Formula, Symmetry, System, Theory, Remark, Result, experimental value
Rb2ZrClBr5, "I4mm, tetragonal", -, r2SCAN+rVV10+SOC, -, atomic volume 32 Å3/atom, -
Lu4N2O3, "C2/m, monoclinic", -, PBEsol, -, static εr 20, -
SbAsP6, "R3, rhombohedral", -, PBEsol, -, E_f 0.1 eV atom⁻¹, -
Sn3PbS8, "R-3, rhombohedral", -, PBEsol, -, compression modulus 44 GPa, -
NbTe2H, "R3m, rhombohedral", -, r2SCAN+D3(BJ), -, atomic volume 20 Å3/atom, -
InGaZnO4, "R3m, rhombohedral", "-3% biaxial strain in the (11-20) plane, other dimensions held", TASK, -, calculated minimum direct energy gap 2.883 eV, unstrained InGaZnO4 (R-3m): band gap = 3.5 eV (single crystal)
AgIn2PS2, "I-4m2, tetragonal", -, r2SCAN, -, average lattice thermal conductivity at 300 K 2.201 W m-1 K-1; 300 K lattice thermal conductivity (LTC) transverse to the c axis 2.846 W m-1 K-1; mean κ_lat of the monoisotopic crystal at T = 300 K 2.208 W m-1 K-1, -
LaPd2SbAs, "Cmcm, orthorhombic", on the lattice of LaMn2SbAs, rev-vdW-DF2, -, calculated energy gap 0.0 eV, -
SrCdF4, "Cmc21, orthorhombic", -, WC, doubtful: it relaxed to a cell whose proportions differ from the given one's by over 8%, E_f -3.2 eV atom⁻¹, -
Ba2ScAuO6, "Fm-3m, cubic", -, PBEsol, -, compression modulus 152 GPa, -
Li2HgSnTeSe3, "Cm, monoclinic", -, r2SCAN, -, calculated minimum direct energy gap 1.003 eV, -
BaSrMoWO8, "I-4m2, tetragonal", -, PET-MAD-S 1.6 (machine-learned potential), -, GH 21.93 GPa; Hill Young's modulus EH 58.85 GPa; elastic stiffness c11 115.1 GPa; elastic stiffness c12 25.63 GPa; elastic stiffness c13 34.89 GPa; elastic stiffness c33 142.0 GPa, -
Sr2Al4Te5Se3, "P1, triclinic", -, r2SCAN, -, vL (polycrystal) 3.351 km s⁻¹; vt (polycrystal) 1.919 km s⁻¹; Debye characteristic temperature from elastic data 201.2 K, -
In5Ga2P5As2, R3m, -0.75% biaxial strain in the (0001) plane, r2SCAN, -, atomic volume 25 Å3/atom, -
C38-type MnAlGe, -, +2% biaxial strain in the (110) plane, HSE06, -, calculated energy gap 0.0 eV, "unstrained MnAlGe (P4/nmm): band gap = 0 eV (metallic, no gap)"
NaCuHgSnSe4, "I-4, tetragonal", "+2.4% biaxial strain in the (110) plane, other dimensions held", r2SCAN, -, average nearest-neighbour interatomic distance 2.565 Å; minimum distance from Hg to its nearest neighbors 2.738 Å; maximum distance from Hg to its first-shell neighbors 2.745 Å, -
CsCl-type KH, Pm-3m, -, LDA, -, average high-frequency dielectric constant 3.410; isotropically averaged refractive index n(λ → ∞) 1.847; birefringence n∥ − n⊥ relative to the optic axis 0.000, "KH (Fm-3m): refractive index = 1.453 (at 589 nm, 298 K)"
CdSc2Se4, "P-42m, tetragonal", -, r2SCAN, -, lowest q = 0 optical phonon frequency ν_opt (minus sign if imaginary) 51.86 cm^-1; average high-frequency dielectric constant 5.556; isotropically averaged refractive index n(λ → ∞) 2.357; birefringence n∥ − n⊥ relative to the optic axis -0.051, -
zinc-blende LiI, "F-43m, cubic", -, PBEsol+SOC, -, atomic volume 32 Å3/atom, LiI (Fm-3m): volume = 27.00 Å³/atom (diffraction)
Zr2P2O, C2/m, -1% biaxial strain in the (100) plane, r2SCAN, -, average DOS within approximately ±0.2 eV of the Fermi level 0.148 states/eV per atom; energy relative to the unstrained structure 2.684 meV per atom; mean in-plane stress (negative in compression) -2.305 GPa, -
In4Al3As2Sb5, R3m, +3% uniaxial strain along [0001], r2SCAN, -, cell parameter a 4.398 Å; c 78.39 Å; mass density 4.928 g/cm³; average nearest-neighbour interatomic distance 2.689 Å; minimum distance from As to its nearest neighbors 2.508 Å; maximum distance from As to its first-shell neighbors 2.694 Å, -
AgCuZn2, "P4/mmm, tetragonal", -, HSE03, -, calculated energy gap 0.0 eV, -
Mn2GaC MAX phase, -, -, PET-OMat-S (machine-learned potential), -, atomic volume 11 Å3/atom, -
BaMg2Ag2, I4/mmm, -, HSE06, -, average DOS within approximately ±0.2 eV of the Fermi level 0.478 states/eV per atom, -